Computed values

| Crystal | Symmetry | System | Functional | Remark | Result | expt. |
|---|---|---|---|---|---|---|
| Br₂CdLa₂O₄Pb | Amm2 | - | MACE-MPA-0 (machine-learned potential) | - | volume 22.8 Å³/atom | - |
| FeRhSi₂ | P4/mmm | same cell size and shape as FeCoSi₂ | MACE-MPA-0 (machine-learned potential) | - | lowest optical phonon at the zone centre (negative if imaginary) 215.5 cm⁻¹ | - |
| Ag₂NSr₄ | I4/mmm | - | PET-OMat-S (machine-learned potential) | - | volume 31.5 Å³/atom | - |
| SiSn | Pmma | under biaxial strain of +2.4% in the (001) plane | mBJ | doubtful: the gap is so narrow that the bands may be crossed or inverted | computed smallest direct gap 0.135 eV | - |
| Al3GaS4Te2 | Cm | - | GGA-PBEsol | - | formation energy -0.70 eV/atom | - |
| PdSn₂Ti₆ | P6̄2m | - | GGA-PBEsol | - | elastic constant C33 154.7 GPa; elastic constant C44 76.99 GPa; Poisson's ratio (Hill average) 0.317; longitudinal speed of sound in a polycrystal 5.506 km/s; transverse speed of sound in a polycrystal 2.849 km/s; elastic Debye temperature 365.1 K | - |
| LaTeO | I4/mmm | - | GGA-PBEsol | doubtful: the gap is so narrow that the bands may be inverted | hole mass (harmonic mean over directions) 0.438 m_e | - |
| MoTi₅ | Cmmm | - | HSE06 | - | lowest optical phonon at the zone centre (negative if imaginary) 104.4 cm⁻¹ | - |
| Al₂Cu₄HfY | P6̄m2 | - | SOGGA11 | - | formation energy -0.38 eV/atom | - |
| Cs₂H₄Mg | I4/mmm | +0.8% axial strain in the [100] direction | GGA-PBEsol | doubtful: the cell may not be fully relaxed; without LO-TO splitting | highest zone-center phonon 1037 cm-1 | - |
| Ir₂W | Cmcm | - | GGA-PBEsol | - | formation energy -0.31 eV/atom | - |
| delafossite AgAlO2 | R-3m | -2.25% uniaxial strain along [1-100], other dimensions held | HSE06 | - | computed band gap 2.76 eV | unstrained AgAlO2 (3-layer polytype, R-3m): band gap 3.2 eV (powder, diffuse reflectance) |
| LiO₂RbZn | I4̄m2 | - | r²SCAN+D3(BJ) | - | computed smallest direct gap 3.007 eV | - |
| TiSiC2 | Cm | - | r²SCAN-L | doubtful: it includes the strain energy of another functional's geometry | formation energy -0.20 eV/atom | - |
| AgAuIn₄Sc₆ | I4/mmm | - | r²SCAN | - | formation energy -0.56 eV/atom | - |
| AuZn5 | P-62m | at 5 GPa | HSE06 | - | lowest optical phonon at the zone centre (negative if imaginary) 96.16 cm⁻¹ | - |